Calculated properties

Calculations on the corundum-type In2O3(0001) surface in R-3c (d_slab = 4.9 Å) with PBEsol yield a ⟨dNN⟩ of 2.032 Å, a z_max − z_min of the slab's atomic positions of 3.123 Å and a minimum atomic pair distance r_min of 2.000 Å.
With r2SCAN, we obtain for tetragonal ordered Al0.2Sc0.8N in I4/m a formation energy from the elements of -1.96 eV/atom.
With PBE, we obtain for neutral interstitial hafnium in anatase HfO2 in I4_1/amd (30-atom simulation cell) a largest host-atom relaxation distance of 0.316 Å.
With MACE-MPA-0 (machine-learned potential), we obtain for cubic CrSi in P2_13 a formation energy from the elements of -0.31 eV/atom. When CrSi (P213) is measured, the formation enthalpy is -15 kcal/mol (298 K).
Calculations on the orthorhombic Co2FePt(110) surface in Pmmm (d_slab = 4.2 Å) with PBE yield a magnetic moment per atom of 1.70 μB/atom.
With PET-OMAD-S+D3(BJ) (machine-learned potential), we obtain for monoclinic Al3As3GaIn2P3 in Cm a longitudinal sound speed in the polycrystalline material of 5.250 km/s, a transverse wave speed cT in a polycrystalline solid of 2.808 km/s and a θD from the mean sound velocity of 330.6 K.
With HSE06@PBE, we obtain for the hexagonal AsI2KSr2(11-20) surface in P-6m2 (d_slab = 4.5 Å) a VBM depth below vacuum of 3.92 eV.
Calculations on the trigonal ordered In0.5Ga0.5As0.5Sb0.5(11-20) surface in P3m1 (d_slab = 6.4 Å) with PBEsol yield an electron affinity χ of 4.59 eV.
Calculations on a slab model of the (100) surface of F2Mg (~9 Å thick) with PBEsol yield a VBM depth below vacuum of 9.47 eV.
With SevenNet-0 (machine-learned potential), we obtain for rhombohedral ordered InP0.8As0.2 in R3m a bulk modulus B of 56 GPa.
Calculations on the (100) surface of K2Na3Cl5 in I4/mmm (8.4 Å film) with r²SCAN0+D4 yield a theoretical VBM–CBM gap of 6.76 eV.
With PET-OMAD-S (machine-learned potential), we obtain for Ti2CN in Cmmm a formation energy from the elements of -1.50 eV/atom.
Calculations on the hexagonal Cu3Sn(0001) surface in P6_3/mmc (d_slab = 10.8 Å) with PBE yield a N(E) within ~0.2 eV of EF of 0.400 states/eV per atom.
Calculations on a (010) film of CoFe (about 10 Å thick ({110} on the underlying cubic axes)) with PBEsol yield a theoretical VBM–CBM gap of 0.00 eV.
Calculations on monoclinic Bi3Pd6SbSe4 in Cm with PBE yield a N(E) within ~0.4 eV of EF of 0.340 states/eV per atom and an alloy formation enthalpy from the C2/m parent compounds Pd3Bi2Se2 and Pd3Sb2Se2 of -7.187 meV per atom.
With PET-OMAD-S (machine-learned potential), we obtain for rhombohedral C2NbTi in R-3m a cell volume per atom of 10.5 Å³ per atom.
Calculations on a sheet of Ge2SSe in P21/m (1 layer) with r2SCAN yield an electron effective mass m* of 0.28 m0.
Calculations on orthorhombic ordered Mg0.75Zn0.25F2 in Immm with PBEsol yield a cell volume per atom of 11.1 Å³ per atom.
Calculations on the zincblende CdSe(110) surface in F-43m (d_slab = 8.8 Å) with MS2 yield a VBM depth below vacuum of 5.88 eV. In the lab, CdSe (phase not stated) shows an ionisation energy of 6.62 eV (single crystal, (110) face, 1x1 surface).
With PET-OMAD-S (machine-learned potential), we obtain for rhombohedral C5Hf2WZr2 in R-3m a formation energy from the elements of -0.78 eV/atom.
Calculations on a neutral C vacancy (site 3 of 3) in Ti2Ta2C3 in R3m (28-atom cell) with PBEsol yield a mean radial displacement of the defect's first coordination shell (positive outward) of 0.022 Å and a largest host-atom relaxation distance of 0.114 Å.
With PBEsol, we obtain for the brookite O2Ti(010) surface (d_slab = 9.3 Å) (remark: doubtful: it includes the strain energy of another functional's geometry) a γ_surf of 1.04 J/m². In the lab, O2Ti (brookite, Pbca) shows a mean surface energy of 1 J/m² (calorimetry).
Calculations on the CdTe(110) surface (d_slab = 11.7 Å) with PBE+D3(BJ) yield a VBM depth below vacuum of 5.27 eV. As measured, it has an ionisation energy of 5.8 eV ((110) face).
Calculations on a slab model of the (001) surface of CoFeNi (~12 Å thick, indexed on the ordered crystal's axes, outermost Fe replaced by Ru) with BLYP yield a magnetic moment per atom of 1.37 μB/atom.